Within HSE06, rhombohedral PbSnO₃ (lead metastannate) (R3̄) (remark: doubtful: it relaxed to a cell whose proportions differ from the given one's by over 8%) is found to have a calculated smallest direct gap of 4.501 eV. Experiment gives PbSnO3 (Fd-3m) a band gap of 2.8 eV (powder, UV-vis diffuse reflectance).
Within HSEsol, trigonal MgGeF₆ (magnesium hexafluorogermanate) (P3̄1c) is found to have a calculated smallest direct gap of 8.403 eV and a median energy of optical transitions of 17.83 eV.
orthorhombic Mg₂Zn₂SSe₂Te (Amm2) was studied in B1WC, where its calculated smallest direct gap equals 1.861 eV and its median energy of optical transitions equals 6.500 eV.
Within HSE06+D3, hexagonal Te₂Se (P6₃mc) (+1.5% uniaxial strain along [0001]) is found to have a calculated smallest direct gap of 0.958 eV, a strain energy Es of 0.331 meV atom⁻¹ and a uniaxial stress (tension positive) of 0.276 GPa.
orthorhombic lanthanum indium oxide (Pnma) (+2.4% biaxial strain in the (001) plane) was studied in HSE06@PBE, where its calculated smallest direct gap equals 4.021 eV.
monoclinic BiS₂ (bismuth disulfide) (C2/m) was studied in vdW-DF3-opt1, where its calculated smallest direct gap equals 1.250 eV.
monoclinic In₂Ga₂SSe₃ (Pm) (-2.4% biaxial strain in the (001) plane) was studied in EV93, where its calculated smallest direct gap equals 1.712 eV.
triclinic C₁₀H₁₂P₂O₄ (P1̄) was studied in HSE06+D3, where its calculated smallest direct gap equals 4.896 eV.
Bi2MoO6 (Aea2) was studied in r2SCANh, where its calculated smallest direct gap equals 2.924 eV.
monoclinic LaInMgTeSe₂ (Pm) was studied in HSE06, where its calculated smallest direct gap equals 2.181 eV.
Within HSE06, rhombohedral As₂SeTe₂ (R3̄m) is found to have a calculated smallest direct gap of 0.871 eV.
Within HSE06, tetragonal PbGeP₂ (I4̄2d) is found to have a calculated smallest direct gap of 0.516 eV.